First-principles data

crystal & space group & system & functional & remark & result & measured \\
\hline
Lu$_{4}$SiGe$_{3}$O$_{14}$ & R$\bar{3}$m, No. 166 & - & SevenNet-0 (machine-learned potential) & - & formation enthalpy -2.81 eV/atom & - \\
Nb2MoCo & P4/mmm & +3.6% uniaxial strain along [001], other dimensions held & r2SCAN+rVV10 & - & magnetic moment 0.34 Bohr magnetons per atom & - \\
MgCdRh2Ge & Cm & - & HSE12s & - & average volume per atom 17.1 Å3/atom & - \\
lead hafnate (PbHfO$_{3}$) & R$\bar{3}$, No. 148 & - & DFT (PBEsol) & - & average volume per atom 16.5 Å3/atom & PbHfO3 (Pbam): volume = 14.10 Å³/atom (100 K, diffraction) \\
YMo2Si2C & P4/mmm & - & rSCAN & - & theoretical electronic band gap 0.00 eV & - \\
HfNi2P2 & I4/mmm & - & MACE-MPA-0 (machine-learned potential) & - & G$_{H}$ 58.42 GPa; E$_{Hill}$ 158.8 GPa; elastic stiffness c11 280.5 GPa; elastic stiffness c12 126.4 GPa; elastic stiffness c13 145.9 GPa; elastic stiffness c33 293.8 GPa & - \\
Ag$_{3}$Sb & Pmmn, No. 59 & biaxial ε$_{∥}$ = +2.25%, (010) plane & DFT (r2SCAN) & - & mean density of states in a window of roughly ±0.2 eV centred on E$_{F}$ 0.191 states/eV per atom; E$_{strain}$ 6.210 meV per atom; mean in-plane normal stress in the tension-positive convention 2.290 GPa & - \\
MgGeN2 & R3m & - & AM05 & without LO-TO splitting & ω$_{max}$(Γ) 803 cm-1 & - \\
Cd$_{5}$MgS$_{4}$Te$_{2}$ & P1, No. 1 & - & PET-MAD-S 1.6 (machine-learned potential) & - & lowest Γ-point phonon frequency excluding acoustic modes (imaginary reported as negative) 34.70 cm-1 & - \\
InAl2P3 & P3m1 & +0.5% biaxial strain in the (0001) plane & DFT (r2SCAN) & - & lattice parameter along the a axis 3.987 angstrom; cell parameter along the c axis 9.716 angstrom; volumetric mass density 3.249 g/cm^3; mean nearest-neighbour distance 2.394 angstrom; shortest Al–X distance (X in the first shell) 2.352 angstrom; longest center-to-vertex distance in the Al coordination polyhedron 2.417 angstrom & - \\
SnCeO$_{4}$ & P4/mmm, No. 123 & biaxial ε$_{∥}$ = -4.5%, (001) plane & rVV10+U+SOC & - & E$_{strain}$ 70.54 meV per atom; mean in-plane normal stress in the tension-positive convention -20.90 GPa & - \\
Mg2Hg2Se3Te & R3m & - & DFT (PBEsol) & - & G$_{H}$ 13.42 GPa; E$_{Hill}$ 36.64 GPa; elastic stiffness c11 68.88 GPa; elastic stiffness c12 37.32 GPa; elastic stiffness c13 31.66 GPa; elastic stiffness c33 70.23 GPa & - \\
ScAl3N4 & Pm & +1% biaxial strain in the (100) plane & DFT (LDA) & - & theoretical direct gap E$_{g}$,dir 3.583 eV & - \\
Au$_{3}$Hf$_{2}$Mg & P4/mmm, No. 123 & pressure: 7.5 GPa & hybrid DFT (HSE06) & - & mean density of states in a window of roughly ±0.2 eV centred on E$_{F}$ 0.577 states/eV per atom & - \\
TiSi$_{4}$C$_{5}$ & I$\bar{4}$, No. 82 & - & DFT (PBEsol) & - & theoretical direct gap E$_{g}$,dir 1.867 eV & - \\
NiPt & R$\bar{3}$m, No. 166 & +1% (11$\bar{2}$0) biaxial strain, out-of-plane dimension fixed & DFT (r2SCAN) & - & mean nearest-neighbour distance 2.650 angstrom; shortest Ni–X distance (X in the first shell) 2.650 angstrom; longest center-to-vertex distance in the Ni coordination polyhedron 2.720 angstrom & - \\
Al$_{4}$HgCu & P4/mmm, No. 123 & - & DFT (r2SCAN) & doubtful: the cell and its end members may not have kept one structure & alloy formation enthalpy from the Fm$\bar{3}$m parent compounds HgAl$_{2}$ and CuAl$_{2}$ -10.13 meV per atom & - \\
Pd$_{3}$Si & Pm$\bar{3}$m, No. 221 & - & DFT (r2SCAN) & - & theoretical electronic band gap 0.00 eV & - \\
silica (SiO$_{2}$) & I$\bar{4}$2d, No. 122 & - & r2SCAN+D3(BJ) & - & lowest Γ-point phonon frequency excluding acoustic modes (imaginary reported as negative) 154.5 cm-1; ⟨ε$_{∞}$⟩ 2.184; orientationally averaged refractive index in the long-wavelength limit 1.478; n$_{e}$ − n$_{o}$ 0.005 & SiO2 (amorphous): refractive index = 1.46 (glass); SiO2 (phase not stated): size of the birefringence = 0.009; SiO2 (α-quartz, P3121): electronic permittivity = 2.4 \\
CaVO2 & R-3m & - & DFT (PBEsol) & not the ground state & lowest Γ-point phonon frequency excluding acoustic modes (imaginary reported as negative) 216.1 cm-1 & - \\
Al$_{3}$InN$_{4}$ & P3m1, No. 156 & - & DFT (r2SCAN) & - & lowest Γ-point phonon frequency excluding acoustic modes (imaginary reported as negative) 98.72 cm-1; isotropic average of the lattice thermal conductivity tensor at 300 K 97.35 W m⁻¹ K⁻¹; lattice thermal conductivity perpendicular to the c axis at 300 K 124.0 W m⁻¹ K⁻¹; c-axis component of the lattice thermal conductivity tensor at 300 K 43.99 W m⁻¹ K⁻¹; direction-averaged lattice contribution to the thermal conductivity at 300 K with every element isotopically pure 97.94 W m⁻¹ K⁻¹ & - \\
Zn$_{3}$Mg$_{2}$O$_{5}$ & Imm2, No. 44 & - & r2SCAN+rVV10 & - & formation enthalpy -2.14 eV/atom & - \\
zinc aluminate spinel & - & - & SCAN0 & - & theoretical direct gap E$_{g}$,dir 7.128 eV & - \\
ZrFe5 & F-43m & at 5 GPa & DFT (PBEsol) & - & lowest Γ-point phonon frequency excluding acoustic modes (imaginary reported as negative) 170.3 cm-1 & - \\